When Zn2SiO4 in P-3m1 is calculated with DFT-r2SCAN, the theoretical minimum vertical band gap is 3.116 eV. When Zn2SiO4 (willemite, R-3) is measured, the band gap is 5.4 eV.
We ran PBEsol+U+SOC on ordered Ca5Mg0.5Cd0.5 in No. 139 and found that its DOS near E_F (about ±0.4 eV) is 1.053 states/eV per atom.
We ran DFT-PBEsol on B7NP6 in No. 119 and found that its hole effective mass m_h* harmonically averaged over directions is 0.315 m_e.
When HgZn5Te6 in No. 21 is calculated with DFT-PBEsol, the average volume per atom is 29 A^3/atom.
When BeCd3S4 in P-43m (+1% biaxial strain in the (001) plane, other dimensions held) is calculated with BLYP+D3(BJ), the E(ε) − E(0) is 1.917 meV per atom and the direction-averaged in-plane stress σ_ip (positive for tension) is 1.379 GPa.
We ran DFT (LDA) on MgPb2Ge2S5 in No. 160 (using the MgPb2Sn2S5 cell parameters) and found that its theoretical band gap E_g is 0.7 eV.
We ran DFT-r2SCAN on Li2Ga2S3Se in No. 5 (+2.25% shear, axes [001] and [010]) and found that its E(ε) − E(0) is 0.843 meV per atom and its shearing stress is 0.578 GPa.
We ran r2SCAN+D3(BJ) on Lu2PbI2 in No. 166 and found that its cell length a is 4.315 Å, its unit-cell parameter c is 31.47 Å, its crystal density is 7.962 g/cm³, its mean distance to the closest neighbouring atom is 3.040 Å, its shortest Pb nearest-neighbour distance is 2.981 Å and its d_max from Pb to its first coordination shell is 2.981 Å.
We ran SOGGA11-X on Ba3S2Te in No. 164 and found that its theoretical band gap E_g is 3.9 eV.
When CsAgC2 in No. 12 is calculated with DFT-r2SCAN, the average volume per atom is 30 A^3/atom.
We ran DFT-r2SCAN on RbInO2 in No. 166 (remark: without LO-TO splitting) and found that its highest Γ-point phonon frequency is 480 cm-1.
We ran PBEsol on HSE06 bands with spin–orbit coupling on ordered Ga0.25Al0.75N in No. 115 (biaxial ε_∥ = -3.6%, (001) plane) and found that its orientation-averaged electron mobility at room temperature is 537.1 cm² V⁻¹ s⁻¹, its electron mobility μ_n (avg. in strained plane, T = 300 K) is 499.9 cm² V⁻¹ s⁻¹, its electron mobility perpendicular to the strained plane at room temperature is 611.5 cm² V⁻¹ s⁻¹, its directionally averaged hole mobility at room temperature is 32.58 cm² V⁻¹ s⁻¹, its hole mobility at room temperature averaged over directions in the strained plane is 41.36 cm² V⁻¹ s⁻¹ and its mobility of holes along the normal to the strained plane at room temperature is 15.02 cm² V⁻¹ s⁻¹. Experiment gives Ga0.25Al0.75N (alloy, P63mc) an electron mobility of 26 cm²/(V s) (film, doped, 5.6e+18 carriers per cm³, 295 K, Hall mobility, Hall effect).
When CaAg2SiTe4 in I-42m is calculated with PET-OMat-S+D3(BJ) (machine-learned potential) (remark: doubtful: it relaxed to a cell whose proportions differ from the given one's by over 8%), the elastic stiffness coefficient c44 is 17.11 GPa, the isotropic Poisson ratio (VRH) is 0.362, the longitudinal wave velocity of the polycrystalline aggregate is 3.145 km/s, the transverse sound velocity v_t of the polycrystalline aggregate is 1.462 km/s and the Debye temperature Θ_D from the average sound velocity is 155.1 K.
We ran DFT-HSE06 on NiZrF6 in No. 225 and found that its theoretical band gap E_g is 6.4 eV.
When K3RbBeSb2 in R3m is calculated with DFT-PBEsol (remark: doubtful), the average high-frequency dielectric constant is 4.945 and the direction-averaged n(0) is 2.224.
We ran DFT-HSE06 on CaSnF6 in No. 225 and found that its heat of formation is -3.2 eV/atom.